First-principles data

Task: estimate the DFT-PBEsol result for LiAuS2 (Pnnm, No. 58) (remark: doubtful).
Answer: avg. NN distance at the Au site (4 neighbors) 2.382 Å

Q: What does DFT-PBE give for a 2D sheet of CoBrCl?
A: The magnetization M is 1.00 μB/atom.

Q: What does DFT-HSE06 give for KLaHf2O6 (I-42m, No. 121)?
A: The calculated Eg^dir is 5.616 eV.

Task: estimate the B3LYP result for Si2GeO6 (C2, No. 5) (+1.6% biaxial strain in the (001) plane).
Answer: calculated electronic band gap 6.99 eV

Task: estimate the DFT-PBEsol result for MoMn5Ir2 (Amm2, No. 38) (+0.8% biaxial strain in the (010) plane).
Answer: cell parameter a 4.125 Å, unit cell dimension b 5.189 Å, c lattice constant 9.068 Å, calculated density 12.92 g/cc, average nearest-neighbor distance 2.474 Å and shortest Mn–neighbor distance in the first coordination shell 2.435 Å

Q: What does GFN1-xTB (tight binding) give for ordered Hf0.25Zr0.75Se2 (P-3m1, No. 164) (+1.6% biaxial strain in the (0001) plane) (remark: doubtful: it relaxed to a cell whose proportions differ from the given one's by over 8%)?
A: The strain energy is 3.729 meV per atom and the mean biaxial stress (tension positive) is 1.456 GPa.

Task: estimate the DFT-HSE06 result for zirconium disulfide (P-3m1, No. 164) (at 3 GPa).
Answer: calculated electronic band gap 1.00 eV
Experimentally, ZrS2 (P-3m1) at ambient pressure has a band gap of 1.7 eV.

Q: What does DFT-PBEsol give for NbFeB (P-62m)?
A: The formation enthalpy is -0.64 eV per atom.

Task: estimate the GLLB-SC result for carbon dioxide (P3221, No. 154).
Answer: effective mass of electrons 1.31 mₑ

Task: estimate the AM05+SOC result for SnPb2S3 (I4/mmm, No. 139) (-0.75% uniaxial strain along [001]).
Answer: V/N 24.9 Å³/atom

Task: estimate the SCAN result for ordered Sn0.5Si0.5O2 (I41md, No. 109).
Answer: hole effective mass mh* harmonically averaged over directions 1.476 mₑ

Task: estimate the HSE06@PBE result for K2TaSbO6 (Fm-3m, No. 225).
Answer: calculated electronic band gap 4.11 eV

Task: estimate the DFT-PBEsol result for Ta2O5 (Pmmn) (-1.2% biaxial strain in the (001) plane).
Answer: largest Ta–ligand distance in the first coordination shell 2.171 Å and ε⊥ (normal to the (001) plane) 0.728 %

Task: estimate the PET-MAD-S 1.6 (machine-learned potential) result for a 2D sheet of MoSeTe.
Answer: formation enthalpy -0.49 eV per atom

Q: What does DFT-r2SCAN give for Hf2Ti5N7 (C2/m, No. 12) (C2/m order with 52% unlike pairs)?
A: The V/N is 10.2 Å³/atom.

Q: What does DFT-PBEsol give for Sn2Si2CGe3 (R3m, No. 160) (-2% biaxial strain in the (0001) plane)?
A: The ε⊥ (normal to the (0001) plane) is 0.874 %.

Q: What does DFT (LDA) give for HfTi3O8 (C222)?
A: The calculated electronic band gap is 2.21 eV.

Task: estimate the DFT-r2SCAN result for Li2Mg (Cmcm, No. 63) (on the lattice of Li2In).
Answer: density of electronic states g(E) within roughly 0.2 eV on either side of the Fermi level 0.428 states/eV per atom

Task: estimate the WC result for orthorhombic iron diselenide.
Answer: lowest zone-center optical phonon frequency (negative if imaginary) 147.0 cm-1

Task: estimate the DFT-r2SCAN result for CsLiSnN2 (P-4m2, No. 115) (+0.5% biaxial strain in the (001) plane).
Answer: effective mass of electrons 0.24 mₑ

Task: estimate the CHGNet 0.3.0 (machine-learned potential) result for FeZn13 (C2/m) (+0.5% biaxial strain in the (001) plane).
Answer: V/N 14.7 Å³/atom
Experiment gives unstrained FeZn13 (C2/m) a volume of 14.66 Å³/atom (293 K, diffraction).

Task: estimate the PBE+D3(BJ) result for TaSn2Se6 (P-3m1, No. 164) (on the lattice of VSn2Se6).
Answer: density of electronic states g(E) within roughly 0.2 eV on either side of the Fermi level 0.264 states/eV per atom

Q: What does DFT-HSE06 give for phoenicochroite (CrPb2O5) (-0.8% uniaxial strain along [100])?
A: The calculated Eg^dir is 2.948 eV.

Q: What does DFT-PBEsol give for ordered Sn0.5Ge0.5S1.5Se0.5 (P1, No. 1) (remark: doubtful)?
A: The hole effective mass mh* harmonically averaged over directions is 0.515 mₑ.